First-principles data

* CsGdSe2 [R-3m]: DFT (PBEsol) cell volume per atom 31.9 Å³/atom
* BCNi4 [P-3m1], SL with (m, n) = (2, 2): HSEsol average DOS within approximately ±0.4 eV of the Fermi level 0.296 states/eV per atom
* HgS2Zn [Cm]: DFT (r2SCAN) formation energy from the elements -0.57 eV atom⁻¹
* ScTiAu2 [P2/m], 2 + 2 superlattice: PBEsol+DMFT max. long-lived d moment (PM state) 0.595 μ_B, largest instantaneous d-shell magnetic moment 1.744 μ_B, mass enhancement factor 1.445
* SbSnTi4 [P-3m1], SL with (m, n) = (2, 2): DFT (r2SCAN) formation energy from the elements -0.40 eV atom⁻¹
* TaRuCoAl [F-43m]: hybrid DFT (HSE06) (remark: doubtful: it includes the strain energy of another functional's geometry) formation energy from the elements -0.73 eV atom⁻¹
* B2 cobalt monoaluminide [Pm-3m]: hybrid DFT (HSE06) average DOS within approximately ±0.4 eV of the Fermi level 0.254 states/eV per atom
* BCRu2 [P-6m2], SL with (m, n) = (1, 1): DFT (r2SCAN) density 9.404 g/cm^3, average nearest-neighbor distance 2.151 Å, cell length a 2.890 Å, c-axis lattice parameter 5.494 Å, average bond length from B to its 6 closest atoms 2.181 Å, average bond length from C to its 6 closest atoms 2.141 Å
* Pd3Pb [Pm-3m]: DFT (PBEsol) formation energy from the elements -0.30 eV atom⁻¹ [measured: formation enthalpy = -118.4 kJ/mol (high-temperature direct synthesis calorimetry)]
* Gd2KRbS2Se2 [P2/m], SL with (m, n) = (1, 1): DFT (PBEsol) longitudinal acoustic velocity (polycrystalline average) 3.888 km s⁻¹, polycrystalline shear wave velocity 2.261 km s⁻¹, elastic-constant Debye temperature T_D 245.8 K
* BaGaGePtSn [Amm2], SL with (m, n) = (2, 2): r²SCAN+SOC average DOS within approximately ±0.4 eV of the Fermi level 0.345 states/eV per atom
* FeCo4 [I4/m]: MACE-MPA-0 (machine-learned potential) cell volume per atom 11.2 Å³/atom
* Cu4Rh [I4/m]: BEEF-vdW calculated band gap E_g 0.00 eV
* AgAu [Pmma], 3 + 3 superlattice: DFT (r2SCAN) bulk modulus B_0 124 GPa
* Ba2SrMgSe4 [P2/m]: DFT (r2SCAN) formation energy from the elements -2.05 eV atom⁻¹
* Al2NbVO8 [F-43m], 1 + 1 superlattice: PET-MAD-S 1.6 (machine-learned potential) G_VRH 60.42 GPa, VRH Young's modulus 164.1 GPa, maximum phonon frequency at Γ (simulation cell) 1053 cm-1, Voigt-Reuss-Hill Poisson ratio ν_VRH 0.358, longitudinal acoustic velocity (polycrystalline average) 8.394 km s⁻¹, polycrystalline shear wave velocity 3.944 km s⁻¹
* NbTaTi2 [Pmm2], SL with (m, n) = (1, 1): r²SCAN+SOC (remark: doubtful: it includes the strain energy of another functional's geometry) formation energy from the elements 0.06 eV atom⁻¹
* LaAlTeSe [P1], 2 + 2 superlattice: PET-OMAD-S (machine-learned potential) cell volume per atom 26.3 Å³/atom
* TaIrRhZn [I-4m2]: PET-OMat-S (machine-learned potential) C44 113.5 GPa, Voigt-Reuss-Hill Poisson ratio ν_VRH 0.333, longitudinal acoustic velocity (polycrystalline average) 4.791 km s⁻¹, polycrystalline shear wave velocity 2.399 km s⁻¹, elastic-constant Debye temperature T_D 324.8 K
* LuY [P-6m2], SL with (m, n) = (1, 1): DFT-LDA average DOS within approximately ±0.4 eV of the Fermi level 1.642 states/eV per atom
* AuCu2PdSn2 [I4mm], SL with (m, n) = (1, 1): hybrid DFT (HSE06) average DOS within approximately ±0.4 eV of the Fermi level 0.260 states/eV per atom
* In2Ru4TaW [R-3m], SL with (m, n) = (1, 1): DFT (r2SCAN) cell volume per atom 15.7 Å³/atom
* NiSiV [P63/mmc]: vdW-DF3-opt1 average DOS within approximately ±0.4 eV of the Fermi level 0.986 states/eV per atom
* cubic perovskite calcium zirconium oxide: SOGGA11-X cell volume per atom 13.9 Å³/atom [measured: volume = 12.99 Å³/atom (diffraction)]
* Fe3Si (triiron silicide) [Pm-3n]: PBEsol+DMFT max. long-lived d moment (PM state) 1.175 μ_B, largest instantaneous d-shell magnetic moment 2.046 μ_B, mass enhancement factor 2.745
* AuCaCoGeSi [P-4m2], SL with (m, n) = (2, 2): DFT (r2SCAN) (remark: doubtful) formation energy from the elements -0.43 eV atom⁻¹
* Sr2CuBi [Fm-3m]: mBJ (remark: doubtful: the gap is so narrow that the bands may be inverted) hole eff. mass (directional harmonic avg.) 0.110 m₀
* CoNbTiW [P4mm]: RPA@r²SCAN formation energy from the elements -0.06 eV atom⁻¹
* Ge2NZr6 [P-31m]: hybrid DFT (HSE06) average DOS within approximately ±0.4 eV of the Fermi level 0.601 states/eV per atom
* NbWB4 [R3m], 1 + 1 superlattice: MACE-MPA-0 (machine-learned potential) cell volume per atom 9.6 Å³/atom
* CoNiPd2Pt2 [P21/m], SL with (m, n) = (2, 2): hybrid DFT (HSE06) (remark: doubtful: it includes the strain energy of another functional's geometry) formation energy from the elements -0.32 eV atom⁻¹
* Bi2CaO4 [C2/m]: TASK median photon energy hν for optical transitions 7.955 eV